| compound | space group | theory | remark | result | experiment |
|---|---|---|---|---|---|
| MgCdZn4Se4STe | P1 | r2SCAN | - | density 4.904 g/cc; average nearest-neighbour interatomic distance 2.451 Å; length of lattice vector a 6.720 Å; lattice parameter b 7.118 Å; lattice constant c 7.136 Å; mean nearest-neighbour (NN) distance of magnesium for a coordination number of 4 2.592 Å | - |
| Zn<sub>2</sub>AgAu<sub>2</sub>Ca | P-3m1, No. 164 | r2SCAN | - | density 9.775 g/cc; average nearest-neighbour interatomic distance 2.737 Å; length of lattice vector a 4.481 Å; lattice constant c 6.572 Å; mean distance between the calcium site and the 14 closest atoms 3.233 Å | - |
| HgK<sub>2</sub>Br<sub>3</sub>Cl | Cm, No. 8 | r2SCAN | - | density 3.988 g/cc; average nearest-neighbour interatomic distance 2.870 Å; ∠(a, c) of the conventional cell 120.7 ° | - |
| LuNa<sub>3</sub>Br<sub>6</sub> | R3, No. 146 | HSE06 | - | density 3.868 g/cc; average nearest-neighbour interatomic distance 2.817 Å; length of lattice vector a 7.362 Å; lattice constant c 19.85 Å; mean distance between the bromine site and the 4 closest atoms 2.948 Å | - |
| PtTiSi | F-43m, No. 216 | r2SCAN | - | density 8.898 g/cc; average nearest-neighbour interatomic distance 2.542 Å; length of lattice vector a 5.871 Å; mean distance between the silicon site and the 4 closest atoms 2.542 Å | - |
| CuNiGe4 | R-3m | r2SCAN | - | density 7.110 g/cc; average nearest-neighbour interatomic distance 2.476 Å; length of lattice vector a 4.067 Å; lattice constant c 20.18 Å; mean distance between the Ge site and its first-shell neighbors 2.655 Å | - |
| Ti<sub>3</sub>S<sub>3</sub>Se<sub>2</sub>Te | P3m1, No. 156 | rVV10 | - | density 4.410 g/cc; average nearest-neighbour interatomic distance 2.529 Å; length of lattice vector a 3.543 Å; lattice constant c 18.20 Å; mean distance between the Ti site and its first-shell neighbors 2.499 Å | - |
| Zn<sub>3</sub>MgLi<sub>4</sub>As<sub>4</sub> | P-43m, No. 215 | r2SCAN | - | density 4.265 g/cc; average nearest-neighbour interatomic distance 2.573 Å; length of lattice vector a 5.975 Å; mean nearest-neighbour (NN) distance of magnesium for a coordination number of 4 2.630 Å; mean nearest-neighbour (NN) distance of zinc for a coordination number of 4 2.574 Å | - |
| LiZrBi | P4/nmm | PBEsol | - | density 7.227 g/cc; average nearest-neighbour interatomic distance 2.963 Å; length of lattice vector a 4.321 Å; lattice constant c 7.559 Å; mean distance between the lithium site and the 5 closest atoms 3.048 Å | - |
| AgCuSn | I4mm | PBEsol | - | density 9.306 g/cc; average nearest-neighbour interatomic distance 2.741 Å; length of lattice vector a 3.520 Å; lattice constant c 8.358 Å; mean distance between the tin site and the 14 closest atoms 3.038 Å | - |
| AuBr | I4<sub>1</sub>/amd, No. 141 | r2SCAN | - | density 7.818 g/cc; length of lattice vector a 7.155 Å; lattice constant c 9.188 Å | a = 6.94, c = 9.252 Å (diffraction); AuBr (tetragonal): density = 8.2 g/cm³ (298 K) |
| SnPtO4 | I41md | r2SCAN | doubtful: two programs disagree under PBEsol | density 9.101 g/cc | - |
| VZrHfN<sub>3</sub> | P3m1, No. 156 | r2SCAN | not the ground state; doubtful | density 9.285 g/cc; average nearest-neighbour interatomic distance 2.182 Å; length of lattice vector a 3.157 Å; lattice constant c 7.514 Å; mean distance between the vanadium site and the 6 closest atoms 2.153 Å | - |
| GeO<sub>2</sub> | Fm-3m, No. 225 | HSE06 | - | density 6.587 g/cc; average nearest-neighbour interatomic distance 2.046 Å; length of lattice vector a 4.725 Å; shortest Ge–X distance (X any atom) 2.046 Å | GeO2 (amorphous, vitreous): density = 3.637 g/cm³ (298 K) |
| In<sub>2</sub>Tl<sub>2</sub>RbCs<sub>3</sub>Te<sub>4</sub> | Pm, No. 6 | r2SCAN | - | density 5.042 g/cc; average nearest-neighbour interatomic distance 3.311 Å; length of lattice vector a 6.541 Å; lattice parameter b 4.865 Å; lattice constant c 16.90 Å; ∠(a, c) of the conventional cell 90.02 ° | - |
| AuPtTi<sub>6</sub> | Pm-3, No. 200 | r2SCAN | - | density 8.744 g/cc; average nearest-neighbour interatomic distance 2.574 Å; length of lattice vector a 5.053 Å; mean distance between the gold site and the 12 closest atoms 2.833 Å | - |